At the DFT-PBE level, Bi at the Mo position in a sheet of MoSSe (site fraction 1/12) (remark: doubtful) shows a work function of 5.06 eV.
At the vdW-DF2 level, NiCo2(0001) in P-3m1 (slab thickness = 18.0 Å) shows a work function of 5.07 eV.
At the MACE-MPA-0 (machine-learned potential) level, L12 Ni3Fe in Pm-3m shows a volume of 11.2 Å³/atom. Experiment gives it a volume of 11.14 Å³/atom (diffraction).
At the DFT-PBEsol level, a neutral Te vacancy (next to 3 Ge and 3 Sc) in a sheet of GeBiScTe4 (28-atom cell) (remark: doubtful) shows an ionization energy of 5.30 eV.